Computed values

Fe2Na2O9Ru2 (No. 165)
functional: DFT-HSE06
calculated Eg: 2.41 eV

Hf2N2O (No. 71)
functional: DFT-HSE06
calculated Eg: 1.91 eV

AlGaNi2S5 (No. 164)
functional: r2SCAN+rVV10
calculated Eg: 0.80 eV

Co4MnSe8 (No. 216)
functional: DFT-r2SCAN
calculated Eg: 0.00 eV

Co9Cu3O16 (No. 21)
functional: r2SCAN+U
calculated Eg: 1.19 eV

CaFe2N3Sc (No. 59)
functional: DFT-r2SCAN
calculated Eg: 0.08 eV

BaGeO6S (No. 63)
functional: DFT-r2SCAN
calculated Eg: 3.26 eV

Mn2N2Ra (No. 62)
functional: DFT-HSE06
calculated Eg: 1.63 eV

Br6Mn3Se3Y2 (No. 161)
functional: DFT-HSE06
calculated Eg: 2.21 eV

Zr3O2 (Pmn21)
functional: DFT-r2SCAN
calculated Eg: 0.00 eV

Cs4S5W (No. 11)
functional: DFT-r2SCAN
calculated Eg: 0.73 eV

Ti2V5Al (P4/mmm)
functional: DFT-r2SCAN
calculated Eg: 0.00 eV

As2MnO4 (No. 135)
functional: DFT-HSE06
calculated Eg: 3.25 eV

Ba4O9Sb2 (No. 14), start: r²SCAN
functional: GW (G0W0 from r2SCAN)
calculated Eg: 4.25 eV

K4BN2Cl (Cmmm)
functional: DFT-r2SCAN
calculated Eg: 0.92 eV

AsCsRa (No. 216)
functional: DFT-HSE06
calculated Eg: 0.89 eV

Sr2MgAlN3 (P41)
functional: DFT-r2SCAN
calculated Eg: 2.35 eV

LaLiO7TiY2 (No. 4)
functional: DFT-HSE06
calculated Eg: 4.87 eV

Cr3CsO8 (No. 164)
functional: r2SCAN+U
calculated Eg: 1.85 eV

ReSeS (P-1)
functional: G0W0 with spin-orbit coupling
calculated Eg: 1.58 eV
expt.: ReSeS (alloy, P-1): optical gap = 1.39 eV (exciton peak in optical absorption)

Ni2O4Os (No. 141)
functional: r2SCAN+U
calculated Eg: 0.25 eV

Mn2Ga6P (P3m1)
functional: DFT-r2SCAN
calculated Eg: 0.00 eV

Ca2Cu2Te3 (No. 62)
functional: DFT-r2SCAN
calculated Eg: 1.07 eV

CrS (No. 63)
functional: DFT-HSE06
calculated Eg: 1.45 eV